{"compound": "BaSr2Zr3O9", "space_group": "P-3m1", "method": "DFT-HSE06", "calculated VBM–CBM gap [eV]": 4.83}
{"compound": "ordered Mg0.75Zn0.25O", "space_group": "P3m1", "method": "DFT-HSE06", "calculated VBM–CBM gap [eV]": 3.74}
{"compound": "SiC", "space_group": "P63mc", "system": "relaxed from P63mc polymorph 1", "method": "DFT (LDA)", "calculated VBM–CBM gap [eV]": 1.93, "lab value": "SiC (6H, P63mc): band gap = 3.0 eV (300 K)"}
{"compound": "SbB2As3", "space_group": "P-3m1", "method": "r2SCAN+rVV10", "calculated VBM–CBM gap [eV]": 0.00}
{"compound": "ordered BiSbSe1.5Te1.5", "space_group": "C2/m", "method": "AM05", "calculated VBM–CBM gap [eV]": 0.00}
{"compound": "MnPSe3", "space_group": "C2/m", "method": "DFT-HSE06", "calculated VBM–CBM gap [eV]": 2.05, "lab value": "MnPSe3 (rhombohedral van der Waals layered, R-3): band gap = 2.27 eV (optical absorption)"}
{"compound": "ordered In0.75Ga0.25P", "space_group": "Cm", "system": "lattice fixed to that of In3GaAs4", "method": "vdW-DF-cx", "calculated VBM–CBM gap [eV]": 0.00, "lab value": "In0.75Ga0.25P (P63mc): band gap = 1.6 eV (nanostructure, 10 K, photoluminescence assigned to band-to-band emission)"}
{"compound": "ordered Cd0.25Zn0.75O", "space_group": "Pm", "method": "HSE06@PBE", "calculated VBM–CBM gap [eV]": 1.95, "lab value": "Cd0.25Zn0.75O (alloy, P63mc): band gap = 2.46 eV (film, near-band-edge luminescence)"}
{"compound": "ordered W0.5Mo0.5Te2", "space_group": "P-6m2", "system": "+1% (0001) biaxial strain", "method": "optB88-vdW", "calculated VBM–CBM gap [eV]": 0.61}
{"compound": "ordered AlP0.5As0.5", "space_group": "P3m1", "method": "HSE06@PBE", "calculated VBM–CBM gap [eV]": 1.91}
{"compound": "RbYCdN2", "space_group": "P-4m2", "method": "revTPSS", "calculated VBM–CBM gap [eV]": 0.20}
{"compound": "SrAl2ZrO6", "space_group": "P4/mmm", "system": "external pressure of 4 GPa", "method": "DFT-PBE", "calculated VBM–CBM gap [eV]": 1.79}
{"compound": "ordered Li0.8Na0.2F", "space_group": "I4/mmm", "method": "HSE06+D3(BJ)", "calculated VBM–CBM gap [eV]": 10.24}
{"compound": "SrHfNi4Si4", "space_group": "C2/m", "system": "-1.5% (010) biaxial strain", "method": "DFT-PBEsol", "calculated VBM–CBM gap [eV]": 0.00}
{"compound": "Hf2NbVO8", "space_group": "Cmm2", "system": "-2% uniaxial strain along [100]", "method": "DFT-PBEsol", "calculated VBM–CBM gap [eV]": 0.00}
{"compound": "GeSi4C4Sn", "space_group": "Imm2", "system": "-1% biaxial strain in the (001) plane", "method": "DFT-PBE", "calculated VBM–CBM gap [eV]": 0.00}
{"compound": "α-Ge3N4", "method": "PBE0@PBE", "calculated VBM–CBM gap [eV]": 4.67}
{"compound": "maricite NaMnPO4", "system": "-1% (100) biaxial strain", "method": "DFT-PBEsol", "remark": "not the ground state", "calculated VBM–CBM gap [eV]": 1.93, "lab value": "unstrained NaMnPO4 (Pnma): band gap = 5.18 eV (powder, UV-vis absorption)"}
{"compound": "IrCuAl2", "space_group": "P4/mmm", "system": "-3% biaxial strain in the (100) plane, other dimensions held", "method": "DFT-PBE", "calculated VBM–CBM gap [eV]": 0.00}
{"compound": "Nb", "space_group": "Im-3m", "system": "+2% biaxial strain in the (001) plane, other dimensions held", "method": "WC", "calculated VBM–CBM gap [eV]": 0.00, "lab value": "unstrained Nb (Im-3m): band gap = 0 eV (a metal, no gap)"}
{"compound": "InAl2N3", "space_group": "P3m1", "method": "GW (G0W0 from PBE)", "calculated VBM–CBM gap [eV]": 2.25}
{"compound": "CoIr2NiAl4", "space_group": "I4mm", "method": "WC", "calculated VBM–CBM gap [eV]": 0.00}
{"compound": "ordered W0.5Mo0.5S0.75Se1.25", "space_group": "P3m1", "system": "external pressure of 2 GPa", "method": "HSE06@PBE", "calculated VBM–CBM gap [eV]": 0.94}
{"compound": "CoAuBi4", "space_group": "C2/m", "method": "DFT-PBE", "calculated VBM–CBM gap [eV]": 0.00}
{"compound": "α-GaN", "method": "GW (G0W0 from PBE)", "calculated VBM–CBM gap [eV]": 2.91, "lab value": "band gap = 3.4 eV (2H)"}
{"compound": "lisitsynite (KBSi2O6)", "system": "uniaxial [001] strain of +3%", "method": "DFT-r2SCAN", "calculated VBM–CBM gap [eV]": 6.10}
{"compound": "BeIBr", "space_group": "Ima2", "system": "-3.6% (001) biaxial strain", "method": "DFT-PBEsol", "calculated VBM–CBM gap [eV]": 4.79}
{"compound": "AgCu7O4", "space_group": "C2/m", "method": "PBE+D4", "calculated VBM–CBM gap [eV]": 0.44}
{"compound": "Hf3S4Se2", "space_group": "P-3m1", "system": "+1% (0001) biaxial strain", "method": "optB88-vdW", "calculated VBM–CBM gap [eV]": 0.78}
{"compound": "cubic Sr2Si", "space_group": "Fm-3m", "method": "GW (G0W0 from PBEsol)", "calculated VBM–CBM gap [eV]": 0.82}
{"compound": "LiBeP", "space_group": "P4/nmm", "system": "+1% biaxial strain in the (001) plane", "method": "DFT (LDA)", "calculated VBM–CBM gap [eV]": 1.06}
{"compound": "Mn2GaAl2Pb", "space_group": "P4mm", "method": "PW91", "calculated VBM–CBM gap [eV]": 0.00}